First-principles data

formula, symmetry, case, theory, remark, result, experimental value
ordered Nb₀.₅Ta₀.₅Mo₂, "Cmmm, #65", +4.5% shear strain between [100] and [001], r²SCAN+rVV10, -, N(E) within ~0.2 eV of E_F 0.415 states/eV per atom; energy difference ΔE with respect to the unstrained lattice 16.11 meV per atom; tangential stress 6.895 GPa, -
Mg2CdZnO4, I-42m, -, r2SCAN, -, lowest Γ-point phonon frequency excluding acoustic modes (imaginary reported as negative) 130.2 cm-1; average high-frequency dielectric constant 3.686; long-wavelength refractive index n_∞ averaged over polarisation directions 1.920, -
Rb₂CdF₆, "Fm3̄m, #225", -, LDA, -, atomic volume 15.3 Å³ per atom, -
InAl₄AsPSb₃, "Cm, #8", -, PET-OMat-S (machine-learned potential), -, atomic volume 27.7 Å³ per atom, -
CuIn2PS2, I-4m2, -, WC, -, formation energy from the elements -0.40 eV per atom, -
hcp aluminum, "P6₃/mmc, #194", -, mBEEF, -, N(E) within ~0.4 eV of E_F 0.417 states/eV per atom, -
Ta₃Au, "Cmmm, #65", -, r2SCAN, -, electron-phonon coupling parameter 0.558; electronic MFP λ_e (T = 300 K) 5.145 nm, -
Gd₂In, "P6₃/mmc, #194", -, HSE06, -, magnetization M 5.08 μB/atom, -
Zn2Ga2Sn2BiSb5, C2, -, GAM, -, calculated band gap 0.00 eV, -
AlInGaBAs₄, "Pm, #6", -, PBEsol+D4, -, K_0 78 GPa, -
Pt₂Zn₂Sn, "P3̄m1, #164", -, r2SCAN, -, electrical resistivity at 300 K 14.6 μΩ·cm, -
post-perovskite magnesium metagermanate, "Cmcm, #63", +1% biaxial strain in the (100) plane, r2SCAN, -, calculated band gap 3.55 eV, "unstrained MgGeO3 (Pbca): optical gap = 5.68 eV (polycrystal, 295 K, diffuse reflectance)"
CsCdAs, "P4/nmm, #129", -, PBEsol+D3, doubtful: it includes the strain energy of another functional's geometry, formation energy from the elements -0.43 eV per atom, -
Y₂AuGe, "Amm2, #38", -, AM05, doubtful: it includes the strain energy of another functional's geometry, formation energy from the elements -0.89 eV per atom, -
PbZnS₂, "Pmn2₁, #31", -, rVV10, doubtful: the gap is so narrow that the bands may be inverted, CBM effective mass 0.27 m0, -
Ta₈Co₃C, "P422, #89", -, PBEsol, -, lowest Γ-point phonon frequency excluding acoustic modes (imaginary reported as negative) -198.6 cm-1, -